DFT results

formula  space group  experimental value  method  result
Hg3PbSe4  I-42m  -  DFT-PBEsol  D_calc 7.464 g/cm^3; average nearest-neighbor distance ⟨dNN⟩ 2.700 Å; a-axis length 6.315 Å; average distance between Hg and its 4 nearest neighbours 2.673 Å
Au2CaP2Sr3  Cm  -  hybrid DFT (HSE06)  D_calc 5.046 g/cm^3; average nearest-neighbor distance ⟨dNN⟩ 3.022 Å; a-axis length 15.16 Å; b-axis length 4.391 Å; unit cell dimension c 7.601 Å; lattice angle β of the conventional cell 99.30 degrees
La4PdPt3P2As2O4  Fmm2  -  DFT (r2SCAN)  D_calc 8.597 g/cm^3; average nearest-neighbor distance ⟨dNN⟩ 2.404 Å; a-axis length 8.438 Å; b-axis length 8.465 Å; unit cell dimension c 16.48 Å; average distance between Pd and its 4 nearest neighbours 2.474 Å
Pt2Ni3Pd3Ge4Si4  I4mm  -  DFT-PBEsol  D_calc 9.651 g/cm^3; average nearest-neighbor distance ⟨dNN⟩ 2.397 Å; a-axis length 4.722 Å; unit cell dimension c 19.88 Å; average distance between Ni and its 6 nearest neighbours 2.458 Å; average distance between Pd and its 6 nearest neighbours 2.541 Å
O6RuSb2Sr3  P-3m1  -  DFT (r2SCAN)  D_calc 6.301 g/cm^3; average nearest-neighbor distance ⟨dNN⟩ 2.193 Å; a-axis length 5.657 Å; unit cell dimension c 6.690 Å; average distance between Sr and its 6 nearest neighbours 2.719 Å
HfPdSi  Pnma  a = 6.57, b = 3.874, c = 7.565 Å (diffraction, on the paper's own axes)  DFT-PBEsol  D_calc 10.99 g/cm^3; average nearest-neighbor distance ⟨dNN⟩ 2.549 Å; a-axis length 6.527 Å; b-axis length 3.850 Å; unit cell dimension c 7.526 Å; average distance between Hf and its 15 nearest neighbours 3.022 Å
In5P2S3Sb  Pmm2  -  hybrid DFT (HSE06)  D_calc 4.521 g/cm^3; average nearest-neighbor distance ⟨dNN⟩ 2.509 Å; a-axis length 4.188 Å; b-axis length 12.39 Å; unit cell dimension c 6.043 Å; average distance between Sb and its 4 nearest neighbours 2.770 Å
K2SSe3SrZn2  Cm  -  hybrid DFT (HSE06)  D_calc 3.640 g/cm^3; average nearest-neighbor distance ⟨dNN⟩ 2.710 Å; a-axis length 16.25 Å; b-axis length 4.164 Å; unit cell dimension c 8.449 Å; lattice angle β of the conventional cell 115.5 degrees
Ti5Re3  Pmm2  -  DFT (r2SCAN)  D_calc 10.54 g/cm^3; average nearest-neighbor distance ⟨dNN⟩ 2.673 Å; a-axis length 3.103 Å; b-axis length 6.245 Å; unit cell dimension c 6.485 Å; average distance between Re and its 8 nearest neighbours 2.679 Å
Al2Ga2SSe4Te  P1  -  hybrid DFT (HSE06)  D_calc 3.919 g/cm^3; average nearest-neighbor distance ⟨dNN⟩ 2.374 Å; a-axis length 7.144 Å; b-axis length 7.150 Å; unit cell dimension c 11.10 Å; average distance between Ga and its 4 nearest neighbours 2.445 Å
C5Ge3PbSn  R3m  -  r2SCAN+rVV10  D_calc 7.244 g/cm^3; average nearest-neighbor distance ⟨dNN⟩ 2.029 Å; a-axis length 2.907 Å; unit cell dimension c 56.76 Å; mean nearest-neighbour (NN) separation for carbon 1.652 Å; mean nearest-neighbour (NN) separation for lead 2.434 Å
Mg4ZnCd3S8  P1  -  hybrid DFT (HSE06)  D_calc 3.364 g/cm^3; average nearest-neighbor distance ⟨dNN⟩ 2.436 Å; a-axis length 7.713 Å; b-axis length 7.717 Å; unit cell dimension c 8.104 Å; average distance between Cd and its 4 nearest neighbours 2.538 Å